## Pt2CdCuO6 in Cmmm, temperature: 300
Boltzmann equation in PET-MAD, on a structure that the potential relaxed and DFT didn't results
direction-averaged lattice thermal conductivity at 300 K from the phonon BTE with a machine-learning interatomic potential: 28.79 W m⁻¹ K⁻¹
maximum directional lattice thermal conductivity κ_lat at T = 300 K (BTE with MLIP force constants): 43.34 W m⁻¹ K⁻¹
Boltzmann-transport lattice thermal conductivity κl along the poorest-conducting direction at 300 K from a machine-learned force field: 17.16 W m⁻¹ K⁻¹
κL,max/κL,min at 300 K (MLIP, BTE): 2.53
isotopically pure mean κL at 300 K (MLIP, BTE): 29.60 W m⁻¹ K⁻¹
average fractional linewidth Γ/ω at T = 300 K from the phonon BTE with an ML potential: 0.69 %

## TaAsO5 in P-1, temperature: 300
Boltzmann equation in PET-MAD, on a structure that the potential relaxed and DFT didn't results
direction-averaged lattice thermal conductivity at 300 K from the phonon BTE with a machine-learning interatomic potential: 14.42 W m⁻¹ K⁻¹
maximum directional lattice thermal conductivity κ_lat at T = 300 K (BTE with MLIP force constants): 18.84 W m⁻¹ K⁻¹
Boltzmann-transport lattice thermal conductivity κl along the poorest-conducting direction at 300 K from a machine-learned force field: 10.59 W m⁻¹ K⁻¹
κL,max/κL,min at 300 K (MLIP, BTE): 1.78
isotopically pure mean κL at 300 K (MLIP, BTE): 14.43 W m⁻¹ K⁻¹
average fractional linewidth Γ/ω at T = 300 K from the phonon BTE with an ML potential: 1.00 %

## Sn4Ga3Hg2Cu3Te16 in P-4, temperature: 300
Boltzmann equation in PET-MAD, on a structure that the potential relaxed and DFT didn't results
direction-averaged lattice thermal conductivity at 300 K from the phonon BTE with a machine-learning interatomic potential: 1.46 W m⁻¹ K⁻¹
maximum directional lattice thermal conductivity κ_lat at T = 300 K (BTE with MLIP force constants): 1.69 W m⁻¹ K⁻¹
Boltzmann-transport lattice thermal conductivity κl along the poorest-conducting direction at 300 K from a machine-learned force field: 1.34 W m⁻¹ K⁻¹
κL,max/κL,min at 300 K (MLIP, BTE): 1.26
isotopically pure mean κL at 300 K (MLIP, BTE): 1.47 W m⁻¹ K⁻¹
average fractional linewidth Γ/ω at T = 300 K from the phonon BTE with an ML potential: 1.53 %

## β-yttrium disilicate in C2/m, temperature: 300
Boltzmann equation in PET-MAD, on a structure that the potential relaxed and DFT didn't results
direction-averaged lattice thermal conductivity at 300 K from the phonon BTE with a machine-learning interatomic potential: 8.53 W m⁻¹ K⁻¹
maximum directional lattice thermal conductivity κ_lat at T = 300 K (BTE with MLIP force constants): 10.97 W m⁻¹ K⁻¹
Boltzmann-transport lattice thermal conductivity κl along the poorest-conducting direction at 300 K from a machine-learned force field: 6.56 W m⁻¹ K⁻¹
κL,max/κL,min at 300 K (MLIP, BTE): 1.67
isotopically pure mean κL at 300 K (MLIP, BTE): 8.54 W m⁻¹ K⁻¹
average fractional linewidth Γ/ω at T = 300 K from the phonon BTE with an ML potential: 1.77 %
measured: thermal conductivity = 6.5 W/(m K) (polycrystal, 295 K, TDTR on single grains)

## CuSiO3 in Pmma, temperature: 300
Boltzmann equation in PET-MAD, on a structure that the potential relaxed and DFT didn't results
direction-averaged lattice thermal conductivity at 300 K from the phonon BTE with a machine-learning interatomic potential: 7.52 W m⁻¹ K⁻¹
isotopically pure mean κL at 300 K (MLIP, BTE): 7.56 W m⁻¹ K⁻¹
proportion of lattice thermal conductivity due to interband phonon tunnelling at 300 K (Boltzmann transport, machine-learned interatomic potential): 3.65 %
4ph share of the total scattering rate of heat-carrying phonons at 300 K (phonon BTE with an ML potential): 11.9 %
phonon mean free path at which the normalized cumulative κL reaches 0.5 (BTE with an MLFF, T = 300 K): 10.9 nm

## scandium oxide (Sc2O3) in Ia-3, temperature: 300
Boltzmann equation in PET-MAD, on a structure that the potential relaxed and DFT didn't results
direction-averaged lattice thermal conductivity at 300 K from the phonon BTE with a machine-learning interatomic potential: 12.74 W m⁻¹ K⁻¹
maximum directional lattice thermal conductivity κ_lat at T = 300 K (BTE with MLIP force constants): 12.74 W m⁻¹ K⁻¹
Boltzmann-transport lattice thermal conductivity κl along the poorest-conducting direction at 300 K from a machine-learned force field: 12.74 W m⁻¹ K⁻¹
κL,max/κL,min at 300 K (MLIP, BTE): 1.00
isotopically pure mean κL at 300 K (MLIP, BTE): 12.74 W m⁻¹ K⁻¹
average fractional linewidth Γ/ω at T = 300 K from the phonon BTE with an ML potential: 1.30 %
measured: thermal conductivity = 18 W/(m K) (cubic)

## IrTaGe in F-43m, temperature: 300, grain: 20
Boltzmann equation in PET-MAD, on a structure that the potential relaxed and DFT didn't results
direction-averaged lattice thermal conductivity at 300 K from the phonon BTE with a machine-learning interatomic potential: 30.23 W m⁻¹ K⁻¹
maximum directional lattice thermal conductivity κ_lat at T = 300 K (BTE with MLIP force constants): 30.23 W m⁻¹ K⁻¹
Boltzmann-transport lattice thermal conductivity κl along the poorest-conducting direction at 300 K from a machine-learned force field: 30.23 W m⁻¹ K⁻¹
κL,max/κL,min at 300 K (MLIP, BTE): 1.00
isotopically pure mean κL at 300 K (MLIP, BTE): 31.48 W m⁻¹ K⁻¹
average fractional linewidth Γ/ω at T = 300 K from the phonon BTE with an ML potential: 0.25 %

## tin monosulfide (SnS) in P213, temperature: 300
Boltzmann equation in PET-MAD, on a structure that the potential relaxed and DFT didn't results
direction-averaged lattice thermal conductivity at 300 K from the phonon BTE with a machine-learning interatomic potential: 2.65 W m⁻¹ K⁻¹
maximum directional lattice thermal conductivity κ_lat at T = 300 K (BTE with MLIP force constants): 2.65 W m⁻¹ K⁻¹
Boltzmann-transport lattice thermal conductivity κl along the poorest-conducting direction at 300 K from a machine-learned force field: 2.65 W m⁻¹ K⁻¹
κL,max/κL,min at 300 K (MLIP, BTE): 1.00
isotopically pure mean κL at 300 K (MLIP, BTE): 2.68 W m⁻¹ K⁻¹
average fractional linewidth Γ/ω at T = 300 K from the phonon BTE with an ML potential: 2.09 %
measured: SnS (Pnma): thermal conductivity = 2.42 W/(m K) (single crystal, 300 K, light flash and DSC)